First-principles data

[r2SCAN] Ag2Sn5 (C2/m): V/N = 24.4 A^3/atom
[PBEsol+DMFT] tetragonal TiGeO4 (I-4): largest local d moment surviving at long times in the paramagnet = 0.039 Bohr magnetons, highest instantaneous on-site magnetic moment of the d electrons = 1.207 Bohr magnetons
[PET-OMAD-S (machine-learned potential)] InZr4SnN4 (Cm): Hill-averaged shear modulus GH = 42.78 GPa, Hill Young's modulus EH = 114.9 GPa, Poisson's ratio (Voigt–Reuss–Hill average) = 0.343, longitudinal wave speed cL in a polycrystal = 5.099 km s⁻¹, polycrystalline transverse sound velocity = 2.491 km s⁻¹, Debye temperature ΘD from the average sound velocity = 332.2 K
[PBEsol] trigonal Al3Cu5Pt4 (P3m1), at the lattice parameters of Ag4Cu5Al3: density of states N(E) averaged over approximately EF ± 0.4 eV = 0.349 states/eV per atom
[r2SCAN] orthorhombic BiSnCu2Au2 (Cmcm): V/N = 19.2 A^3/atom
[HSE12s] tetragonal CrMo8 (I4/mmm): density of states N(E) averaged over approximately EF ± 0.2 eV = 0.445 states/eV per atom
[r2SCAN] orthorhombic RuHfGe (Pnma): density of states N(E) averaged over approximately EF ± 0.4 eV = 0.346 states/eV per atom
[r2SCAN] monoclinic In2Zn2As2SeS (Pm): median optical transition energy = 4.697 eV
[PET-OMat-S (machine-learned potential)] tetragonal Cu2Gd2S5 (P42/m): C44 = 2.08 GPa, Poisson's ratio (Voigt–Reuss–Hill average) = 0.414
[SevenNet-0 (machine-learned potential)] orthorhombic Co2IrRu3W2 (Pmm2) (remark: without LO-TO splitting): highest-frequency Γ mode without LO–TO splitting = 200 1/cm
[PBEsol] orthorhombic NbTi3Si2 (Fmm2): V/N = 15.3 A^3/atom
[LDA] monoclinic AlGaBAs3 (Cm): computed direct band gap = 0.871 eV
[MACE-MPA-0 (machine-learned potential)] triclinic Sr4As2ClBr (P-1), P-1 ordering: V/N = 33.0 A^3/atom
[LDA] triclinic C10H24Cu2N4O8 (P-1), at a pressure of 4 GPa (remark: not the ground state; doubtful: the gap is so narrow that the bands may be inverted): hole effective mass (harmonic mean over directions) = 2.680 m_e
[PET-OMAD-S (machine-learned potential)] tetragonal YSbS (P4/nmm): V/N = 23.0 A^3/atom
[r2SCAN+rVV10] triclinic C10H14MgN4O8 (P-1), at a pressure of 1 GPa: V/N = 8.6 A^3/atom [measured: C10H14MgN4O8 (P-1) at ambient pressure: volume = 9.69 Å³/atom (293 K, diffraction)]
[PET-OMAD-S (machine-learned potential)] HfIr3 (Pm-3m), at 2 GPa: Hill-averaged shear modulus GH = 155.2 GPa, Hill Young's modulus EH = 393.5 GPa, C11 = 425.0 GPa, C12 = 210.8 GPa, C44 = 199.1 GPa, Poisson's ratio (Voigt–Reuss–Hill average) = 0.268
[r2SCAN] monoclinic BiSrO3: computed direct band gap = 1.392 eV
[optB88-vdW+U+SOC] trigonal Mn2PbF6 (P-31m), (11-20)-layered antiferromagnetic order (remark: doubtful: it includes the strain energy of another functional's geometry): energy referenced to the solution from a ferromagnetic initial guess = -0.59 meV per Mn atom
[SCAN] tetragonal V3B2 (P4/mbm), ε_biax = -0.8% in the (001) plane: density of states N(E) averaged over approximately EF ± 0.2 eV = 0.323 states/eV per atom
[PBEsol] tetragonal Mg4K2Cs2Sb3As (I4mm): hole effective mass (harmonic mean over directions) = 0.498 m_e, Hill-averaged shear modulus GH = 12.36 GPa, Hill Young's modulus EH = 30.80 GPa, C11 = 51.40 GPa, C12 = 7.85 GPa
[LDA] IrCo5 (P-62m): E_f = 0.01 eV/atom
[r2SCAN+rVV10] tetragonal Bi2Sc2Tl2S (I4/mmm): V/N = 29.5 A^3/atom
[LDA] orthorhombic InIrSr (Pnma): density of states N(E) averaged over approximately EF ± 0.4 eV = 0.469 states/eV per atom